DFT (r2SCAN) run on Hf5N5O2 (C2/m), -1% uniaxial strain along [010] finished: volume = 11.4 Å³ per atom
GW (G0W0@PBE) run on bismuth oxide fluoride (BiOF) (R-3m), -3.6% biaxial strain in the (0001) plane, other dimensions held finished: computed band gap = 3.79 eV; vs experiment: unstrained BiOF (P4/nmm): band gap 3.64 eV
DFT-PBE run on cubic zirconium oxide, at 6 GPa (remark: without LO-TO splitting) finished: highest zone-center phonon = 569 cm⁻¹; vs experiment: ZrO2 (monoclinic, P21/c) at ambient pressure: highest zone-centre phonon 757 cm⁻¹ (highest Raman-active mode, Raman spectroscopy)
PET-MAD-S 1.6+D3(BJ) (machine-learned potential) run on Sr2H2ClBr (P4mm), +1.6% uniaxial strain along [100], other dimensions held finished: energy relative to the unstrained cell = 1.211 meV/atom, uniaxial stress, positive in tension = 1.187 GPa
DFT (LDA) run on ordered Ge0.25Si0.75O2 (C2/m) finished: electron effective mass = 0.48 electron masses
PET-OMAD-S (machine-learned potential) run on Au4InBi (R3) (remark: without LO-TO splitting) finished: highest zone-center phonon = 173 cm⁻¹
DFT-PBEsol run on Sn3Pb9Si4 (P3m1) finished: formation energy = 0.38 eV per atom
PBE+D3 run on zinc(II) selenide (ZnSe) (P6_222) finished: lowest optical phonon at the zone centre (negative if imaginary) = 57.85 cm⁻¹
DFT (LDA) run on Ni3P (Pm-3m) finished: volume = 10.0 Å³ per atom; vs experiment: Ni3P (I-4): volume 10.98 Å³/atom (diffraction)
DFT-PBEsol run on TaVSe2 (R-3m) (remark: doubtful) finished: formation energy = -0.21 eV per atom
SCAN run on iodine(V) oxide (I2O5) (P2_1/c), +3% biaxial strain in the (010) plane, other dimensions held finished: computed smallest direct gap = 3.102 eV
DFT-PBE run on Zr2Al3C4 (P63/mmc), -2% uniaxial strain along [11-20] finished: density of states within about 0.4 eV of the Fermi level = 0.111 states/eV per atom, energy relative to the unstrained cell = 5.679 meV/atom, uniaxial stress, positive in tension = -7.465 GPa